First-principles data

[GGA-PBE] t-tellurium, (0001) surface, 11.9 Å thick film: z_max − z_min of the slab's atomic positions = 9.513 Å
[GGA-PBEsol] KPd2O3 (R-3m), Sr-for-K substitution, 1-in-8 replacement (remark: doubtful): theoretical energy gap between occupied and unoccupied states = 0.078 eV
[r²SCAN] GeTiO4 (P-421m), (100) surface, 6.8 Å film: E_surf = 1.05 J/m2
[GGA-PBE] Hf2Zr2Te3Se3S2, ultrathin sheet: EA = 4.95 eV
[GGA-PBE] GaAlN2, (11-20) film, about 8 Å thick, with B for the outermost Ga: EA = 3.06 eV
[GGA-PBEsol] zinc-blende indium monoantimonide, P-for-Sb substitution, 1-in-16 replacement (remark: doubtful): ΔE_sub = -0.05 eV
[HSE] rock-salt SnSe (Fm-3m), (001) surface, 6.0 Å film: theoretical VBM–CBM gap = 1.14 eV [experiment: bulk SnSe (orthorhombic, Pnma): band gap = 0.9 eV]
[GGA-PBE] 3C-carborundum (F-43m), (110) surface, H-terminated 9.3 Å slab: centre-to-centre vertical distance between the film's highest and lowest atoms other than hydrogen = 7.712 Å, minimum pair distance r_min (H atoms omitted) = 1.875 Å
[PBE+D3(BJ)] zinc-blende indium monophosphide, neutral vacancy on the P sublattice, P-rich environment, 32 atoms per supercell (remark: doubtful: it includes the strain energy of another functional's geometry): defect formation enthalpy ΔHf = 2.52 eV
[GGA-PBE] SnSiGe2 (R3m): electronic DOS in a window of about ±0.4 eV centered on the Fermi energy = 0.090 states/eV per atom
[r²SCAN] Ti3HfCN3 (R3m), (11-20) surface, 7.7 Å thick film: theoretical VBM–CBM gap = 0.00 eV
[GGA-PBE] lithium aluminide (LiAl) (R-3m), neutral vacancy on the Li sublattice, 32-atom simulation cell, +2% equibiaxial strain parallel to (111): electronic DOS in a window of about ±0.4 eV centered on the Fermi energy = 0.147 states/eV per atom
[WC] SnGe2Se2Te (P3m1), In substituting for Sn, 1 in 4 (remark: doubtful: it includes the strain energy of another functional's geometry): ΔE_sub = 0.14 eV
[DFT-LDA] Cd3Se2Te (P21), Sb-for-Se substitution (site 1 of 2), 1-in-8 replacement (remark: doubtful: it includes the strain energy of another functional's geometry): ΔE_sub = 2.13 eV
[PBEsol+D3] β-gallium mononitride, (110) surface, 4.8 Å thick film (remark: doubtful: it includes the strain energy of another functional's geometry): E_surf = 2.38 J/m2
[PET-OMat-S (machine-learned potential)] elemental lithium (Li) (Fm-3m): incompressibility = 15 GPa [experiment: Li (Im-3m): bulk modulus = 12.1 GPa]
[PET-MAD-S 1.6 (machine-learned potential)] HfZrNbN3 (Imm2) (remark: without LO-TO splitting): highest optical phonon frequency at Γ = 526 1/cm
[GGA-PBEsol] Be3HgS2Se2 (R3m), (11-20) surface, 9.1 Å thick film: nearest-neighbor distance averaged over all atoms = 2.169 Å, z_max − z_min of the slab's atomic positions = 8.896 Å, minimum atomic pair distance r_min = 2.012 Å
[r2SCAN+D3(BJ)] GaAlP2 (I-42d), (110) surface, 3.9 Å thick film: ionization potential = 6.05 eV
[PBE+D3(BJ)] zirconium(IV) telluride (ZrTe2) (P-3m1): heat of formation = -0.89 eV atom⁻¹ [experiment: formation enthalpy = -294.1 kJ/mol (powder, 298.15 K, fluorine combustion calorimetry)]
[r²SCAN] epsilon-Fe2N-type tungsten hemicarbide, neutral C self-interstitial, C-rich environment, 27 atoms per supercell: defect formation enthalpy ΔHf = 1.40 eV
[r²SCAN] In2Al5GaAs8 (Imm2): orientationally averaged effective hole mass (harmonic average) = 0.211 mₑ, energy of mixing ΔE_mix (reference states: InGa3As4 and InAl3As4, both in space group Amm2) = 0.799 meV/atom
[MACE-MPA-0 (machine-learned potential)] Fe3Co2Ni (P4/mmm), (110) surface, 6.0 Å thick film: E_surf = 2.19 J/m2
[DFT-LDA] MgIn (P4/mmm): electronic DOS in a window of about ±0.2 eV centered on the Fermi energy = 0.388 states/eV per atom, mean Fermi velocity ⟨vF⟩ = 13.28 10⁵ m/s
[GGA-PBEsol] MnNi2Al (Fm-3m), (110) surface, 8.1 Å thick film: electron work function = 4.77 eV
[PBE+D3(BJ)] ZrTiSe4 (P2/m), neutral Zr-on-Ti antisite, 24-atom simulation cell, with respect to the elemental phases: defect formation enthalpy ΔHf = -0.67 eV
[GGA-PBE] In2ScGa2AlN6 (Cm): energy of mixing ΔE_mix (reference states: In2Ga3AlN6 and In2Sc3AlN6, both in space group Cm) = 18.41 meV/atom
[GGA-PBE] AlCu2InO4 (P-3m1), neutral vacancy on the O sublattice (next to 3 Al and 1 Cu), 32-atom simulation cell, with respect to the elemental phases: defect formation enthalpy ΔHf = 5.04 eV
[GGA-PBE] Mg3ZnO4 (R-3m), neutral Mg vacancy (site 1 of 2), 32-atom cell: theoretical widest gap in the density of states around EF = 3.028 eV, theoretical energy gap between occupied and unoccupied states = 0.000 eV
[GGA-PBEsol] MgGeNSb (P3m1), neutral N self-interstitial, 36-site supercell: electronic DOS in a window of about ±0.4 eV centered on the Fermi energy = 0.109 states/eV per atom
[PET-OMAD-S (machine-learned potential)] InGa2AlSb3As (Cm): incompressibility = 48 GPa
[r²SCAN] FeB (Cmcm), (001) surface, 7.4 Å film: electronic DOS in a window of about ±0.2 eV centered on the Fermi energy = 0.513 states/eV per atom, spin polarization near EF = -49.83 %, highest spin magnetic moment among all atomic sites = 2.101 Bohr magnetons